With WC, we obtain for Be₂Si₂P₃Sb (C2) a calculated minimum direct energy gap of 0.760 eV.
Calculations on Ni₇Al (I4/mmm) (-1.5% isotropic strain within the (100) plane) with GGA-PBEsol yield a total magnetic moment per atom of 0.31 μ_B/atom.
As measured, SrHfO3 (Pnma) has a static permittivity of 28 (single crystal). Calculations on SrHfO3 (R-3c) with r2SCAN meta-GGA yield a static dielectric constant of 50.1.
With r2SCAN meta-GGA, we obtain for InCl (Cmcm) (+1.5% biaxial strain in the (001) plane) (remark: without LO-TO splitting) a highest Γ-point phonon frequency of 132 cm-1.
Calculations on SrNiAuZn2 (Cmcm) with BEEF-vdW yield a DOS within ~0.4 eV of EF of 0.518 states/eV per atom, a shear modulus (VRH average) of 17.86 GPa, a Hill-averaged Young's modulus of 48.60 GPa, a highest Gamma-point phonon wavenumber of the calculated cell of 204.2 cm-1, a VRH Poisson's ratio of 0.360 and a polycrystalline longitudinal sound velocity of 3.279 km s⁻¹.
Calculations on TiPtHg (P4/nmm) (+3.6% [100]/[001] shear strain) with optB86b-vdW yield a calculated bandgap of 0.00 eV.
With GGA-PBEsol, we obtain for TiVW₂N₄ (Pmm2) an intrinsic resistivity at 300 K of 36.6 uOhm cm.
Calculations on SrH₂Se₂ (C2/m) with rev-vdW-DF2 yield a calculated bandgap of 2.72 eV.
In the lab, unstrained GaN (F-43m) shows a highest zone-centre phonon of 552 cm⁻¹. With PBEsol+D3(BJ), we obtain for zinc-blende GaN (-1.2% isotropic strain within the (110) plane) (remark: without LO-TO splitting) a highest Γ-point phonon frequency of 569 cm-1.
Calculations on BaS2 (Immm) (+1.2% biaxial strain in the (010) plane) with HSE06 hybrid DFT yield a lowest optical phonon frequency at Γ (imaginary shown as negative) of 98.55 cm-1.
Experimentally, KNbO3 (Amm2) has an electronic permittivity of 4.69, a refractive index of 2.3 and a size of the birefringence of 0.1478 (single crystal). With DFT-LDA, we obtain for KNbO3 (P4mm) an average high-frequency dielectric constant of 5.634, a polarization-averaged long-wavelength refractive index of 2.374 and a birefringence (ne − no) of -0.266.
Calculations on Ti₃Mn (Immm) (under an applied pressure of 4.5 GPa) with PET-OMAD-S (machine-learned potential) yield a mean atomic volume of 14.1 Å³/atom.